First-principles data

- Li3Ca2PaS6 (C2/m): r²SCAN volume 20.9 Å³/atom
- LaMgIr2Ga2 (P-3m1): r²SCAN volume 19.1 Å³/atom
- Ti2PSe (R3m): r²SCAN volume 16.6 Å³/atom
- Mg$_2$Ag$_5$In$_2$ (Amm2): r²SCAN volume 18.7 Å³/atom
- NiRh$_2$B$_2$ (C2/c): r²SCAN volume 10.0 Å³/atom
- BaLaMgSbO6 (F-43m): r²SCAN volume 13.0 Å³/atom
- TmCd$_2$SbO$_6$ (R3): r²SCAN volume 12.9 Å³/atom
- FrAg(NO3)2 (C2/m): r²SCAN volume 16.2 Å³/atom
- AgTi$_3$Se$_6$ (R$\bar{3}$): r²SCAN volume 22.3 Å³/atom
- C2H4N4 (Cc): r2SCAN+rVV10 volume 9.3 Å³/atom [observed: volume 10.35 Å³/atom (296 K, diffraction)]
- CePu$_2$PN$_5$ (I4/mcm): r²SCAN volume 12.9 Å³/atom
- Sc$_3$ZrZn$_2$ (P4/mmm): r²SCAN volume 20.4 Å³/atom
- Cu$_3$NiCr$_8$Se$_{16}$ (R3m): r²SCAN volume 19.9 Å³/atom
- Ca$_3$NiAl$_3$Ge$_2$ (P$\bar{6}$2m): r²SCAN volume 19.8 Å³/atom
- BiZrGe2O8 (I-4m2): r²SCAN volume 12.5 Å³/atom
- CrSiSe$_2$F (P4/mmm): r²SCAN volume 17.6 Å³/atom
- Zr$_2$NiRu (P4/mmm): r²SCAN volume 16.9 Å³/atom
- NbPt$_8$Zn$_2$ (C2/m): r²SCAN volume 15.1 Å³/atom
- RhPt2Au (P4/mmm): r²SCAN volume 15.6 Å³/atom
- Sc$_4$PtGe$_3$ (Pmm2): r²SCAN volume 19.2 Å³/atom
- IrPTe (P21/c): r²SCAN volume 19.3 Å³/atom
- VFe$_5$Rh$_6$ (P2/m): r²SCAN volume 13.4 Å³/atom
- Y$_3$Mg$_2$AgAu$_3$ (Amm2): r²SCAN volume 22.2 Å³/atom
- ScPt$_6$Zn (P4/mmm): r²SCAN volume 15.2 Å³/atom